Computed values

compound  space group  system  experiment  method  result
monoclinic Nb₆C₅  -  compare: mixture  volume = 12.00 Å³/atom (diffraction)  RPBE  volume V from the Hammer–Hansen–Nørskov functional (RPBE) 12.43 A^3/atom; RPBE enthalpy of formation ΔHf at 0 K -0.586 eV/atom
Y2NiGa  P21/m  compare: elements  -  RPBE  volume V from the Hammer–Hansen–Nørskov functional (RPBE) 22.79 A^3/atom; RPBE enthalpy of formation ΔHf at 0 K -0.513 eV/atom
ordered Hf₀.₈₇₅Ti₀.₁₂₅O₂  Fm-3m  compare: mixture  -  RPBE  volume V from the Hammer–Hansen–Nørskov functional (RPBE) 11.08 A^3/atom; RPBE enthalpy of formation ΔHf at 0 K -3.072 eV/atom
Heusler AlZrPd₂  -  compare: structure  -  RPBE  volume V from the Hammer–Hansen–Nørskov functional (RPBE) 17.21 A^3/atom; RPBE enthalpy of formation ΔHf at 0 K -0.791 eV/atom
TcPbO₃  Fd-3m  compare: mixture  -  RPBE  volume V from the Hammer–Hansen–Nørskov functional (RPBE) 14.63 A^3/atom; RPBE enthalpy of formation ΔHf at 0 K -1.114 eV/atom; maximum local magnetic moment (RPBE) 1.37 μ_B